First-principles data

crystal, space group, experimental value, theory, result
Sr4Sn3, I-43d, -, PET-OMat-S (machine-learned potential), shear modulus (VRH average) 12.66 GPa; VRH Young's modulus 33.41 GPa; C11 62.47 GPa; C12 15.03 GPa; C44 8.09 GPa
Ti3SeS2, P-6m2, -, PET-OMat-S (machine-learned potential), shear modulus (VRH average) 92.69 GPa; VRH Young's modulus 223.4 GPa; C11 203.3 GPa; C12 68.80 GPa; C13 78.66 GPa; C33 298.2 GPa
cubic perovskite BZO, -, "shear modulus 97.2 GPa (polycrystal, 96% dense, 298 K), Young's modulus 240.5 GPa (polycrystal, 96% dense, 298 K), Poisson's ratio 0.31", PBEsol, shear modulus (VRH average) 97.97 GPa; VRH Young's modulus 244.8 GPa; Poisson's ratio from the Hill-averaged bulk and shear moduli 0.250; isotropic aggregate V_P 6.835 km s⁻¹; S-wave velocity of the polycrystalline material 3.948 km s⁻¹
SbAl5P3As3, Cm, -, PET-MAD-S 1.6 (machine-learned potential), shear modulus (VRH average) 39.81 GPa; VRH Young's modulus 99.03 GPa; Poisson's ratio from the Hill-averaged bulk and shear moduli 0.244; isotropic aggregate V_P 5.757 km s⁻¹; S-wave velocity of the polycrystalline material 3.351 km s⁻¹; θ_D from elastic constants 392.5 K
MnCo4Ni3, P-4m2, -, PET-OMat-S (machine-learned potential), shear modulus (VRH average) 88.47 GPa; VRH Young's modulus 226.0 GPa; C11 239.2 GPa; C12 128.8 GPa; C13 139.1 GPa; C33 230.1 GPa
Ca6PSbCl6, P4/mmm, -, PET-OMAD-S (machine-learned potential), shear modulus (VRH average) 25.19 GPa; VRH Young's modulus 62.07 GPa; C11 92.38 GPa; C12 11.65 GPa; C13 11.78 GPa; C33 92.15 GPa
MgNiTi4O8, F-43m, -, PET-OMat-S (machine-learned potential), shear modulus (VRH average) 55.09 GPa; VRH Young's modulus 147.5 GPa; C11 197.6 GPa; C12 130.1 GPa; C44 76.49 GPa; Poisson's ratio from the Hill-averaged bulk and shear moduli 0.339
ordered Cs0.5K0.5NbO3, P4/mmm, -, MACE-MPA-0 (machine-learned potential), shear modulus (VRH average) 100.6 GPa; VRH Young's modulus 249.2 GPa; C11 291.2 GPa; C12 103.9 GPa; C13 80.32 GPa; C33 314.5 GPa
B4PAs2Sb, Pmm2, -, PET-OMAD-S (machine-learned potential), shear modulus (VRH average) 100.5 GPa; VRH Young's modulus 240.9 GPa; Poisson's ratio from the Hill-averaged bulk and shear moduli 0.198; Vickers hardness (empirical model) 15.18 GPa; isotropic aggregate V_P 7.219 km s⁻¹; S-wave velocity of the polycrystalline material 4.428 km s⁻¹
CdZn2Te3, P3m1, -, r2SCAN, shear modulus (VRH average) 20.60 GPa; VRH Young's modulus 53.78 GPa; C11 76.46 GPa; C12 30.98 GPa; C13 27.87 GPa
PtPdSi2, Pmn21, -, MACE-MPA-0 (machine-learned potential), shear modulus (VRH average) 64.81 GPa; VRH Young's modulus 172.0 GPa; Poisson's ratio from the Hill-averaged bulk and shear moduli 0.327; isotropic aggregate V_P 5.037 km s⁻¹; S-wave velocity of the polycrystalline material 2.555 km s⁻¹; θ_D from elastic constants 346.0 K
ZrNi3, Pm-3m, -, SevenNet-l3i5 (machine-learned potential), shear modulus (VRH average) 60.73 GPa; VRH Young's modulus 165.0 GPa; C11 260.3 GPa; C12 160.9 GPa; C44 69.48 GPa; Poisson's ratio from the Hill-averaged bulk and shear moduli 0.358
ordered In0.5Ga0.5Se, P4/mmm, -, MACE-MPA-0 (machine-learned potential), shear modulus (VRH average) 22.34 GPa; VRH Young's modulus 58.12 GPa; C11 74.88 GPa; C12 41.44 GPa; C13 27.22 GPa; C33 96.77 GPa
PtFeCoNi, Pmm2, -, MACE-MPA-0 (machine-learned potential), shear modulus (VRH average) 77.97 GPa; VRH Young's modulus 206.2 GPa; Poisson's ratio from the Hill-averaged bulk and shear moduli 0.323; isotropic aggregate V_P 4.955 km s⁻¹; S-wave velocity of the polycrystalline material 2.536 km s⁻¹; θ_D from elastic constants 363.3 K
ordered Ta0.5Nb0.5, Pm-3m, -, MACE-MPA-0 (machine-learned potential), shear modulus (VRH average) 20.14 GPa; VRH Young's modulus 58.17 GPa; C11 230.2 GPa; C12 145.8 GPa; C44 11.65 GPa; Poisson's ratio from the Hill-averaged bulk and shear moduli 0.444
IrCo4Si10, I4/mmm, -, MACE-MPA-0 (machine-learned potential), shear modulus (VRH average) 57.22 GPa; VRH Young's modulus 155.2 GPa; C11 279.6 GPa; C12 92.39 GPa; C13 163.4 GPa; C33 229.0 GPa